DFT results

When WSnO4 (Pnna) is measured, the volume is 13.65 Å³/atom (diffraction). WSnO4 [Pnna] was studied in r²SCAN, where its volume equals 13.7 Å³ per atom.